Calculated properties

Q: What does MACE-MPA-0+D3(BJ) (machine-learned potential) give for InGaS2 (#187) (+4.5% biaxial strain parallel to (0001))?
A: The volume per atom is 26.4 Å³/atom.

Q: What does PBE+D3(BJ) give for WMoS2Se2 (#8)?
A: The volume per atom is 18.6 Å³/atom.

Q: What does MACE-MPA-0 (machine-learned potential) give for Au4Cu2Pd3Sn3 (#156)?
A: The volume per atom is 20.4 Å³/atom.

Task: estimate the DFT-PBEsol result for LiAg3 (#221).
Answer: volume per atom 16.0 Å³/atom

Q: What does PET-MAD-S 1.6 (machine-learned potential) give for In2GaAlP4 (P3m1)?
A: The volume per atom is 23.0 Å³/atom.

Q: What does SevenNet-l3i5 (machine-learned potential) give for Cr2Te3 (chromium(III) telluride) (#148) (+3.6% axial strain in the [0001] direction)?
A: The volume per atom is 25.8 Å³/atom.
In the lab, unstrained Cr2Te3 (P-31c) shows a volume of 24.27 Å³/atom (diffraction).

Task: estimate the DFT-PBEsol result for MnN2O6 (#205).
Answer: volume per atom 12.4 Å³/atom
When it is measured, the volume is 11.85 Å³/atom (diffraction).

Task: estimate the DFT-PBE result for GaSb (gallium antimonide) (#221).
Answer: volume per atom 23.6 Å³/atom